Calculated properties

formula	space group	system	method	remark	result	experiment
GaAl2P3	P3m1	-2.4% biaxial strain in the (0001) plane, other dimensions held	DFT-LDA	-	hole conductivity effective mass (directional harmonic mean) 0.297 m₀; strain-induced change in total energy 16.79 meV atom⁻¹; mean in-plane stress σ∥ (positive = tensile) -5.914 GPa	-
Zn₅HgS₆	No. 156	-	DFT-LDA	-	heat of formation -0.8 eV atom⁻¹	-
Ir3Ni2Si10	I4/mmm	-	DFT (PBE)	-	volume per atom 15 Å^3/atom	-
CaCd2	Imma	-	DFT (PBEsol)	-	mass per unit volume 5.804 g/cc; mean nearest-neighbor separation 2.989 Å; cell parameter a 4.897 Å; unit cell dimension b 7.409 Å; average nearest-neighbor distance at the 4-coordinate Cd site 2.882 Å	-
sodium chloride	-	with the lattice vectors of NaBr	GW (G0W0 from PBE)	-	calculated lowest direct band-gap energy E_dir 7.451 eV	unstrained NaCl (Fm-3m): band gap = 9.0 eV
gallium arsenide	No. 194	-	PBE+D3(BJ)	-	volume per atom 19 Å^3/atom	GaAs (F-43m): volume = 22.59 Å³/atom (diffraction)
AlBNP	No. 156	-	PET-MAD-S 1.6+D3(BJ) (machine-learned potential)	-	bulk elastic modulus 164 GPa	-
YTi₃N₄	No. 221	-	DFT (PBEsol)	-	average DOS within approximately ±0.2 eV of the Fermi level 0.422 states/eV per atom	-
Ti₂SO	No. 44	-2% uniaxial deformation along [100]	DFT (PBEsol)	-	cell parameter a 2.926 Å; unit cell dimension b 6.138 Å; cell length c 5.357 Å; mass per unit volume 4.964 g/cc; mean nearest-neighbor separation 2.216 Å; d_min(O–first shell) 2.171 Å	-
CoHg5O6	P3m1	-	CHGNet 0.3.0 (machine-learned potential)	doubtful: it relaxed to a cell whose proportions differ from the given one's by over 8%; without LO-TO splitting	top zone-centre optical mode 415 1/cm	-
RuNiGe₂	No. 4	(010) in-plane biaxial strain of -0.8%	PET-OMat-S (machine-learned potential)	-	volume per atom 14 Å^3/atom	-
Sc₂PCl₃	No. 123	with the lattice vectors of Sc₂PBr₃	MACE-MPA-0 (machine-learned potential)	-	shear modulus (VRH average) 30.05 GPa; E_Hill 72.22 GPa; stiffness matrix element C11 86.69 GPa; stiffness matrix element C12 25.50 GPa; stiffness matrix element C13 0.66 GPa; stiffness matrix element C33 137.7 GPa	-